Simulation summary

Within DFT (r2SCAN), La₂PbTiO₆ in R3̄, rhombohedral is found to have a reciprocal of the direction-averaged inverse hole effective mass of 0.835 mₑ. K₂AuCuS₂ in C2/m, monoclinic (in the K₂AuCuSe₂ lattice) was studied in DFT (r2SCAN), where its static k value equals 10.7. Within AM05, Sr2Al3Ge in Pmm2 is found to have an atomic volume of 26.2 A^3/atom. Within hybrid DFT (HSE06), ScGaAl₂N₄ in P3m1, trigonal (at 6 GPa) is found to have a computed minimum direct band gap of 4.432 eV. Within r2SCAN+SOC, Ca2AuCu in P4/mmm is found to have a density of states N(E) averaged over approximately E_F ± 0.2 eV of 0.647 states/eV per atom and a mean Fermi velocity ⟨v_F⟩ of 5.903 10⁵ m/s. Within hybrid DFT (HSE06), ordered SnSb₁.₅As₁.₅ in Fmm2, orthorhombic is found to have a computed bandgap energy of 0.00 eV. CoCuAl₂ in Cmme, orthorhombic was studied in DFT (r2SCAN), where its density of states N(E) averaged over approximately E_F ± 0.2 eV equals 0.104 states/eV per atom. Within hybrid DFT (HSE06), YScIn2N4 in P4mm (-2% biaxial strain in the (001) plane) is found to have an atomic volume of 12.5 A^3/atom. HgCN2 in I-42d was studied in DFT (r2SCAN), where its m_e* equals 0.62 mₑ. Within hybrid DFT (HSE06), Sc2N in P63mc (+3.6% biaxial strain in the (11-20) plane, other dimensions held) is found to have a lowest optical phonon frequency at Γ (imaginary shown as negative) of 52.28 cm^-1. Within DFT (PBEsol), C40 niobium digermanide (remark: doubtful: the average over energy may be far from the value at the Fermi level itself, and can even change the other way) is found to have a density of states N(E) averaged over approximately E_F ± 0.2 eV of 0.414 states/eV per atom. Lu5YO9 in P31m was studied in hybrid DFT (HSE06), where its computed minimum direct band gap equals 5.579 eV. Within DFT (PBEsol), Au₂AgCu in Cmmm, orthorhombic is found to have an atomic volume of 15.6 A^3/atom. Within DFT (PBEsol), orthorhombic PdSn is found to have a lattice constant a of 6.124 Å, a lattice parameter b of 3.937 Å, a lattice constant c of 6.288 Å, a theoretical density of 9.864 g/cm3 and a mean NN distance of 2.658 Å. Experiment gives it a = 6.13, b = 3.87, c = 6.32 Å (diffraction, on the paper's own axes). ZrSn₂S₄Se₂ in P3m1, trigonal (under uniaxial strain of -1.5% in the [112̄0] direction) was studied in HSE06+D3(BJ), where its computed minimum direct band gap equals 1.687 eV, its strain energy per atom equals 2.100 meV/atom and its uniaxial tensile stress (negative in compression) equals -2.031 GPa. Ag2GeSTe2 in P3m1 was studied in hybrid DFT (HSE06), where its atomic volume equals 22.7 A^3/atom. Within DFT (r2SCAN), Al₂GeO₅ in Cmcm, orthorhombic is found to have a reciprocal of the direction-averaged inverse hole effective mass of 2.085 mₑ. Within hybrid DFT (HSE06), BaCaOS in P6₃mc, hexagonal is found to have a computed minimum direct band gap of 4.540 eV. Within SevenNet-0 (machine-learned potential), RbK₂ReO₄ in I4̄, tetragonal ((001)-plane biaxial strain: +1.6%, cell clamped out of plane) is found to have a lowest optical phonon frequency at Γ (imaginary shown as negative) of 54.57 cm^-1. LaMnSi in P4/nmm, tetragonal (in the LaMnGe lattice) was studied in SevenNet-0 (machine-learned potential) (remark: without LO-TO splitting), where its highest optical phonon frequency at Γ equals 302 cm^-1. RbKNb2O6 in I4mm was studied in r2SCAN+rVV10, where its atomic volume equals 13.2 A^3/atom. Within DFT (r2SCAN), Sr₄S₂BrCl₃ in Cm, monoclinic is found to have a computed minimum direct band gap of 4.250 eV. Within PET-OMAD-S (machine-learned potential), Au₃Ge in Pm3̄m, cubic (remark: without LO-TO splitting) is found to have a highest optical phonon frequency at Γ of 130 cm^-1. Within hybrid DFT (HSE06), ZrTiPbS₂ in Cmcm, orthorhombic is found to have a formation energy of -0.74 eV/atom.